Simulation summary

compound, space group, observed, method, result
α-Fe2O3, -, volume = 10.06 Å³/atom (diffraction), r2SCAN+D4, volume 9.9 Å³ per atom
dysprosium gallium garnet (Dy3Ga5O12), -, -, HSEsol, electronic permittivity 3.70
chalcopyrite CuInSe2, I-42d, "a = 5.789, c = 11.612 Å (chalcopyrite, 298 K)", vdW-DF3-opt2, lattice constant a 5.821 Å; lattice constant c 11.721 Å
merenskyite (PdTe2), -, "formation enthalpy = -75.75 kJ/mol (298.15 K, solution calorimetry)", "r2SCAN, corrected for spin-orbit coupling", formation energy -0.33 eV per atom